Calculated properties

NbZr$_3$Hf$_2$N$_6$ (P2/m), O on the N site (next to 1 Hf, 1 Nb and 4 Zr), 1 in 12
functional: SevenNet-l3i5 (machine-learned potential)
substitution energy: -1.2 eV

RuCo4 (C2/m), (001) surface, 10.5 Å film
functional: vdW-DF-C09
magnetic moment: 1.1 μB per atom

tetragonal LaC2 (I4/mmm)
functional: DFT-r2SCAN
volume: 17 Å³ per atom
measured: volume 16.95 Å³/atom (diffraction)

rock-salt PbSe (Fm-3m), I on the Se site, 25% I
functional: DFT-PBE
calculated widest gap near the Fermi level: 0.379 eV
calculated gap between filled and empty levels: 0.000 eV
measured: undoped PbSe (cubic, Fm-3m): band gap 0.27 eV (300 K)

ZnCdMg$_6$O$_8$ (P2/m)
functional: MACE-MPA-0 (machine-learned potential)
shear modulus (Hill average): 82.72 GPa
Young's modulus (Hill average): 208.9 GPa
Poisson's ratio (Hill average): 0.263

Ti$_2$Se$_3$Te (P3m1)
functional: DFT (LDA)
volume: 22 Å³ per atom

NiRuMo (C2/m), (100) slab, 9.3 Å film
functional: WC
work function: 4.5 eV

AlScY$_2$N$_4$ (R-3m)
functional: DFT-PBE
lowest optical phonon at the zone centre (negative if imaginary): 99.18 cm⁻¹

ZnCdSSe (R3m), (11-20) slab, 10.0 Å film
functional: DFT-PBE
electron affinity: 4.0 eV

w-BN, (10-10) slab, 13.2 Å film
functional: WC
remark: doubtful: it includes the strain energy of another functional's geometry
surface energy: 2.2 J/m²

Cu3Zn2Pd (P-3m1)
functional: DFT-PBEsol
Drude plasma energy (along c): 6.852 eV
resistivity times mean free path, ρλ (mean over directions): 7.792 10⁻¹⁶ Ω m²
resistivity times mean free path, ρλ (in the basal plane): 7.195 10⁻¹⁶ Ω m²
resistivity times mean free path, ρλ (along c): 9.344 10⁻¹⁶ Ω m²
Poisson's ratio (Hill average): 0.398
longitudinal speed of sound in a polycrystal: 4.545 km/s

SnTi$_5$N$_6$ (C2/m), neutral N-site vacancy (next to 2 Sn and 4 Ti), 24-atom cell
functional: DFT-r2SCAN
density of states within about 0.4 eV of the Fermi level: 0.437 states/eV per atom

CrCdTe$_2$ (R3m)
functional: MACE-MPA-0 (machine-learned potential)
lowest optical phonon at the zone centre (negative if imaginary): 28.46 cm⁻¹

Mo$_4$W (C2/m)
functional: DFT-PBE
density of states within about 0.4 eV of the Fermi level: 0.626 states/eV per atom

WNbNaO$_6$ (R3), vanadium on the W site, 1 in 4
functional: DFT-PBE
lattice constant a: 5.504 Å
lattice constant c: 13.57 Å
mean distance from the doped site to its 6 nearest neighbours: 1.921 Å
change in volume per atom: -0.325 %

GaAl$_2$InO$_6$ (Cm)
functional: MACE-MPA-0 (machine-learned potential)
bulk modulus: 152 GPa

K4Mg3NiF12 (Im-3m)
functional: DFT-PBEsol
magnetic moment: 0.1 μB per atom

AlB2-type LuB$_2$, (11-20) slab, 6.4 Å film
functional: rev-vdW-DF2
remark: doubtful: it includes the strain energy of another functional's geometry
surface energy: 2.8 J/m²

TiZrPb$_2$O$_6$ (I4mm), neutral O-site vacancy (next to 1 Ti), 30-atom cell, from the pure elements
functional: DFT (LDA)
remark: doubtful: it includes the strain energy of another functional's geometry
formation energy: 5.6 eV

Ti2SiGe (C2/m), (100) surface, 6.5 Å film
functional: DFT (LDA)
density of states within about 0.2 eV of the Fermi level: 0.732 states/eV per atom

Al$_2$In$_2$P$_3$As (Pmm2), Ge on the Al site (next to 4 P), 1 in 8
functional: DFT-PBE
substitution energy: 1.9 eV

Al$_4$Mg (C2/m)
functional: MEAM (force field)
shear modulus (Hill average): 24.71 GPa
Young's modulus (Hill average): 65.89 GPa

Bi$_2$Sb$_2$Se$_3$Te$_3$, neutral Se-site vacancy (site 2 of 3) in a sheet, 20-atom cell, from the pure elements
functional: PET-MAD-S 1.6+D3(BJ) (machine-learned potential)
formation energy: 1.6 eV

ZnGePAs (R3m)
functional: SevenNet-0 (machine-learned potential)
bulk modulus: 58 GPa